DFT results

- TaPt₂ (I4/mmm), (110) face, 7.2 Å film: HSE03+SOC computed bandgap energy 0.00 eV
- Fe₃Ni₇ (C2/m): DFT-LDA computed bandgap energy 0.00 eV
- Sc₅ZrRh₄ (P4/mmm), (110) face, 6.8 Å film: DFT (PBEsol) computed bandgap energy 0.00 eV
- Cu₅Zn₂Al (I4/mmm), (100) face, 7.4 Å film: HSE12s computed bandgap energy 0.00 eV
- CrPd₂O₆ (C2/m): N12 computed bandgap energy 0.00 eV
- Sc₂Pt₇RhIn₆ (Pm): DFT (PBEsol) computed bandgap energy 0.00 eV
- Rb₂NiAs₂ (Cmcm), (100) face, 6.8 Å film: DFT (PBEsol) computed bandgap energy 0.17 eV
- ordered Cs₀.₈₇₅Na₀.₁₂₅Te (Cm): HSE06 hybrid DFT computed bandgap energy 1.76 eV
- Nb₄AlC₂As (P6̄m2): HSE06 hybrid DFT computed bandgap energy 0.00 eV
- Na2Ta2SeS3 (P3m1), (11-20) surface, 6.8 Å film: DFT (PBEsol) computed bandgap energy 0.00 eV
- Sn₂GeSe₃ (P3m1): HSE06 hybrid DFT computed bandgap energy 0.41 eV
- CsLiCdTe₂ (I4̄m2): DFT (PBEsol) computed bandgap energy 1.55 eV
- VWRu (P4/nmm), (100) face, 4.5 Å film: rev-vdW-DF2 computed bandgap energy 0.00 eV
- zinc diphosphide (Pna2₁): HISS computed bandgap energy 2.48 eV [lab value: ZnP2 (β): band gap 1.6 eV (single crystal, direct, forbidden transition, E perpendicular to c, optical absorption)]
- Hf₂ZrN (Pnna): BEEF-vdW computed bandgap energy 0.00 eV
- Sc₃Pd₂Zn₃ (P6̄2m), (101̄0) face, 6.0 Å film: r²SCAN+D3(BJ) computed bandgap energy 0.00 eV
- 1T-cobalt diselenide, isolated sheet, 3 layers: r2SCAN meta-GGA computed bandgap energy 0.00 eV [lab value: bulk CoSe2 (pyrite, Pa-3): band gap 0 eV (a metal, no gap)]
- Cu₇In₆ (R3̄m), (101̄1) face, 8.9 Å film: r2SCAN meta-GGA computed bandgap energy 0.00 eV
- CaLaPd₄Ga₂ (P6̄m2), (112̄0) face, 6.5 Å film: WC computed bandgap energy 0.00 eV
- CoPtNi2 (I-4m2), (100) surface, 5.4 Å film: HSE06 hybrid DFT computed bandgap energy 0.00 eV
- Nb₂NiSi₂ (C2/m): BEEF-vdW computed bandgap energy 0.00 eV
- copper germanium selenide (Cmc2₁): DFT (PBEsol) (remark: doubtful: the gap is so narrow that the bands may be crossed or inverted) computed bandgap energy 0.04 eV [lab value: Cu2GeSe3 (Imm2): band gap 0.78 eV]
- MoIr₂ (I4₁/amd), (101) face, 7.6 Å film: HSE06 hybrid DFT computed bandgap energy 0.00 eV
- Sn₂PbGe₂STe₄ (P1): PBEsol0 computed bandgap energy 1.39 eV